Computed values

## alpha-cristobalite SiO2
Tersoff (force field) results
V/N: 15.3 Å³/atom
observed: volume = 14.36 Å³/atom (301 K, diffraction)

## ZrS2 (P2_1/c, No. 14)
PBEsol results
formation energy from the elements: -1.58 eV/atom
observed: ZrS2 (P-3m1): formation enthalpy = -135.3 kcal/mol, or -1.956 eV/atom (298 K)

## alpha-GeTe, (11-20)-oriented surface, 4.2 Å film
PBE results
E_vac − E_VBM: 4.31 eV

## CdPSe3 (R-3, No. 148), S_P center, 25% S
TPSS results
remark: doubtful: the moment doesn't fit the electron count, so bands are partly filled on this k-mesh
net magnetic moment of the simulation cell (spin only): 0.876 Bohr magnetons
maximum site-projected spin moment: 0.157 Bohr magnetons

## Cd2HgS2Se (P3m1), (11-20) surface, 6.4 Å film
HSE06@PBE results
calculated Eg (direct): 2.111 eV

## LuNi2Si2 (I4/mmm, No. 139), under -1% of biaxial strain in the (001) plane
PBEsol results
DOS within ~0.4 eV of EF: 0.620 states/eV per atom

## rutile-type ZrO2 (P4_2/mnm, No. 136), (001)-oriented surface, 4.8 Å film
PBEsol results
mean nearest-neighbour (NN) spacing: 2.002 Å
slab thickness d between the centres of the outermost atoms: 3.096 Å
shortest nearest-neighbor distance: 1.987 Å

## ordered Hf0.5Zr0.5O2 (Pc, No. 7), (010)-oriented surface, 15.7 Å film
rev-vdW-DF2 results
E_vac − E_VBM: 7.49 eV

## Li3Mg2 (C2/m, No. 12)
PBEsol+D3(BJ) results
remark: doubtful: it includes the strain energy of another functional's geometry
formation energy from the elements: -0.03 eV/atom

## PdNiSi2 (P2_1/m, No. 11), (001)-oriented surface, 17.8 Å film
LDA results
vacuum work function: 4.83 eV

## fluorite-type CoSi2 (Fm-3m, No. 225), (111)-oriented surface, 12.3 Å film
r²SCAN+rVV10 results
remark: doubtful: it includes the strain energy of another functional's geometry
E_surf: 1.93 J m⁻²

## Sb2SeTe2, As_Te center (6-fold site) in a sheet, 25% As
PBE+D3(BJ) results
remark: doubtful
vacuum work function: 5.34 eV

## GaAlN2 (Pmn21)
PBE results
V/N: 11.2 Å³/atom

## TaSnS2 (P6_3/mmc, No. 194)
r2SCAN results
remark: doubtful: the k-mesh, or the interpolation on it, may be too coarse
DOS within ~0.4 eV of EF: 0.246 states/eV per atom

## ordered Mg0.2Hg0.6Zn0.2Te (Imm2, No. 44), (100)-oriented surface, 9.1 Å film
optB88-vdW results
remark: doubtful: it includes the strain energy of another functional's geometry
E_surf: 0.31 J m⁻²

## wurtzite GaP, (11-20)-oriented surface, 5.7 Å film
PBE+D3(BJ) results
electron affinity: 4.56 eV
observed: GaP (F-43m): electron affinity = 3.61 eV